Simulation summary

compound  space group  case  expt.  theory  remark  result
ScAlMgO$_4$  R3m, #160  -  -  PBEsol  -  volume 10.8 Å³/atom
MgZn$_2$O$_3$(001) slab  Immm, #71  18.0 Å slab  MgZn2O3 (alloy, P63mc): band gap 3.99 eV (film, optical transmission)  HSE06@PBE  -  theoretical smallest direct gap 2.632 eV
MgSiN$_2$(11-20) slab  P3m1, #156  6.2 Å slab  -  PBE  -  ionization potential 4.96 eV
FeB  -  (001)-cut slab, thickness ~7 Å, Ga replacing the outermost B atoms  -  PBE  -  magnetic moment 0.69 μB/atom
LaYSi(100) slab  I4/mmm, #139  8.9 Å slab  -  optB88-vdW  doubtful: it includes the strain energy of another functional's geometry  surface energy 1.12 J/m2
beta-MnB(001) slab  -  4.1 Å slab  -  PBE  doubtful  density of states within about 0.2 eV of the Fermi level 0.405 states/eV per atom; spin polarisation near the Fermi level 38.49 %; largest spin moment on one atom 3.084 μB
MoSeTe  C2/m  sheet, 2 layers  -  LDA  -  ionization potential 5.06 eV
NaLiNb$_2$Br$_{12}$  Pc, #7  -  -  r²SCAN+rVV10  -  volume 28.8 Å³/atom
HfTiO$_4$  -  (100)-cut slab, slab thickness of about 12 Å, indexed in the ordered cell, O atoms nearest the surface replaced with Te  -  PBEsol  -  ionization potential 5.14 eV
WC-type NbN(11-20) slab  P-6m2, #187  13.2 Å slab  NbN (phase not stated): work function 3.92 eV  PBEsol  -  work function 4.14 eV
Bi$_2$Sb$_2$STe$_5$  P-1, #2  neutral sulfur antisite on the antimony site, supercell size: 30 atoms  -  PBE+D3(BJ)  doubtful: the moment doesn't fit the electron count, so bands are partly filled on this k-mesh  theoretical gap between filled and empty levels 0.000 eV
NbNi2Al  Fm-3m  -  band gap 0 eV (Heusler, a metal, no gap)  LDA  -  theoretical band gap 0.00 eV